DFT results

Cs2TeI3Cl3 (space group Fmm2) / GGA-PBEsol / heat of formation: -1.19 eV per atom
HfTiSi2S8 (space group I-4m2), -2.25% axial strain in the [100] direction / r2SCAN meta-GGA / c lattice constant: 7.372 angstrom / density: 3.756 g/cm^3 / mean distance to the closest neighbouring atom: 2.181 angstrom / shortest Ti nearest-neighbour distance: 2.510 angstrom / maximum distance from Ti to its first-shell neighbors: 2.617 angstrom / mean transverse normal strain: 0.418 %
GaScAl2N4 (space group Cm) / r2SCAN meta-GGA / lattice parameter along the a axis: 9.837 angstrom / lattice constant b: 2.984 angstrom / c lattice constant: 5.184 angstrom / density: 4.980 g/cm^3 / mean distance to the closest neighbouring atom: 2.047 angstrom / β (conventional cell): 100.1 degrees
RuB2-type osmium diboride / rev-vdW-DF2 / mean density of states in a window of roughly ±0.2 eV centred on E_F: 0.204 states/eV per atom
Pd5Ag3 (space group Cmmm), +1.6% axial strain in the [010] direction / HSE06 hybrid DFT (remark: without LO-TO splitting) / ω_max(Γ): 199 1/cm
W5Ag (space group Cmmm), +2% (001) biaxial strain / GGA-PBEsol / lowest zone-centre optic mode frequency (negative when imaginary): -68.75 1/cm
TaF4 (tantalum tetrafluoride) (space group I4/mmm), -2% (001) biaxial strain / r2SCAN+D3(BJ) / mean density of states in a window of roughly ±0.2 eV centred on E_F: 0.490 states/eV per atom / strain energy per atom: 12.17 meV/atom / mean in-plane stress (negative in compression): -7.581 GPa
scheelite-type lutetium orthovanadate (space group I41/a), -1% (110) biaxial strain / PET-MAD-S 1.6 (machine-learned potential) / volume: 11.2 A^3/atom; vs experiment: unstrained LuVO4 (I41/amd): volume = 12.80 Å³/atom (298 K, diffraction)
In2GaAlP4 (space group Cm) / B1WC / calculated bandgap: 1.94 eV; vs experiment: Al0.25Ga0.25In0.5P (alloy, F-43m): band gap = 2.25 eV (disordered alloy, at direct-indirect crossover composition)
K2Li4BiAs (space group Pmm2) / MS2 / m_h* (harmonic average over directions): 0.284 m_0
ZrTiS4Br4 (space group C2) / HSE12s+SOC (remark: doubtful: it includes the strain energy of another functional's geometry) / excess enthalpy over a mechanical mixture of C2/m ZrS2Br2 and C2/m TiS2Br2: 3.993 meV/atom
CdMg4STe4 (space group Imm2) / r2SCAN meta-GGA / volume: 31.7 A^3/atom
Li3Y6Al2In (space group Immm) / rev-vdW-DF2 (remark: doubtful: it includes the strain energy of another functional's geometry) / heat of formation: -0.27 eV per atom
YScN2 (space group R3m) / r2SCAN meta-GGA / electron effective mass: 0.22 m_0
Ta3IrNi2 (space group P4/mmm) / HSE06 hybrid DFT / mean density of states in a window of roughly ±0.4 eV centred on E_F: 0.688 states/eV per atom
Na4AuIBrCl (space group P2/m), -0.8% axial strain in the [001] direction / r2SCAN meta-GGA / lattice parameter along the a axis: 7.300 angstrom / lattice constant b: 4.238 angstrom / c lattice constant: 7.395 angstrom / density: 4.083 g/cm^3 / mean distance to the closest neighbouring atom: 2.933 angstrom / shortest Au nearest-neighbour distance: 3.030 angstrom